Calculated properties

Task: estimate the HSE06@PBE result for Na3LiS4 (P-3m1) (-1.2% biaxial strain in the (0001) plane).
Answer: calculated VBM–CBM gap 2.33 eV

Q: What does GGA-PBE give for NiWO4 (P2/c) (-3% biaxial strain in the (100) plane)?
A: The net magnetic moment μ is 0.33 μB per atom.

Q: What does r²SCAN give for GaAlNP (P3m1) (-1% biaxial strain in the (0001) plane)?
A: The strain energy is 2.793 meV/atom and the mean in-plane stress σ_∥ (positive = tensile) is -2.929 GPa.

Q: What does MACE-MPA-0+D3(BJ) (machine-learned potential) give for InGaO3 (R3c)?
A: The atomic volume is 11.2 Å^3/atom.
In experiments on InGaO3 (P63/mmc), the volume is 11.42 Å³/atom (diffraction).

Q: What does PBE+D3(BJ) give for Li6Se2ClI (P4/mmm)?
A: The heat of formation is -1.34 eV atom⁻¹.

Q: What does GGA-PBE give for ZrTiSi2O8 (P321) (P321 order with 100% unlike pairs)?
A: The calculated VBM–CBM gap is 4.08 eV.

Task: estimate the r²SCAN result for cubic AlF3.
Answer: atomic volume 11.6 Å^3/atom
As measured, AlF3 (R-3c) has a volume of 10.90 Å³/atom (diffraction).

Task: estimate the optB88-vdW result for HfSn2S5Se (P3m1) (remark: doubtful: it includes the strain energy of another functional's geometry).
Answer: heat of formation -0.86 eV atom⁻¹

Q: What does r²SCANh give for Cd2SeTe (P3m1)?
A: The calculated direct gap E_g,dir is 1.156 eV.

Q: What does GGA-PBEsol give for Co4InBi (P-6m2) (at 12 GPa)?
A: The atomic volume is 13.0 Å^3/atom.

Q: What does GGA-PBEsol give for V2CO (R-3m) (at 1.5 GPa)?
A: The D(E_F) is 0.511 states/eV per atom and the Fermi-surface average of v_F is 4.285 10⁵ m/s.

Task: estimate the GGA-PBEsol result for ScPb2NbO6 (Amm2).
Answer: reciprocal of the direction-averaged inverse hole effective mass 0.569 m0, isotropic shear modulus μ (Hill approximation) 49.16 GPa, VRH Young's modulus 128.2 GPa, ν (Hill average) 0.304 and v_L (polycrystal) 4.718 km s⁻¹

Task: estimate the SevenNet-0 (machine-learned potential) result for GeSi11 (Pmm2).
Answer: atomic volume 20.6 Å^3/atom

Task: estimate the GGA-PBE result for KH2PO3S (Cm) (+3% biaxial strain in the (100) plane).
Answer: conduction-band effective mass 0.46 m0

Task: estimate the PBE+D3 result for CdS (P63mc).
Answer: atomic volume 25.2 Å^3/atom
Experimentally, CdS (F-43m) has a volume of 24.81 Å³/atom (diffraction).

Task: estimate the GGA-PBEsol result for CuLaC2O6 (R-3).
Answer: atomic volume 11.7 Å^3/atom

Q: What does GGA-PBEsol give for PbSe (Fm-3m) (on the lattice of PbS)?
A: The calculated VBM–CBM gap is 0.00 eV.
Experimentally, unstrained PbSe (cubic, Fm-3m) has a band gap of 0.28 eV.

Task: estimate the GGA-PBEsol result for Co2PtNi5 (P4/mmm).
Answer: net magnetic moment μ 0.90 μB per atom

Q: What does PBE+D3 give for SnGe2 (C2/m) (+3% biaxial strain in the (001) plane, other dimensions held)?
A: The DOS within ~0.2 eV of E_F is 0.086 states/eV per atom, the strain energy is 16.29 meV/atom and the mean in-plane stress σ_∥ (positive = tensile) is 2.832 GPa.

Q: What does PET-MAD-S 1.6 (machine-learned potential) give for Al3As2Sb (I-4m2)?
A: The heat of formation is -0.47 eV atom⁻¹.

Q: What does GGA-PBE give for B2 CoFe?
A: The θ_D from elastic constants is 494.4 K.

Q: What does PBE0 give for RbBF4 (P4/mbm)?
A: The calculated VBM–CBM gap is 9.03 eV.

Task: estimate the GGA-PBEsol result for Cs2HfF6 (Fm-3m) (at 5 GPa).
Answer: conduction-band effective mass 3.91 m0

Q: What does GGA-PBE give for CuCoNi2 (P-6m2)?
A: The net magnetic moment μ is 0.70 μB per atom.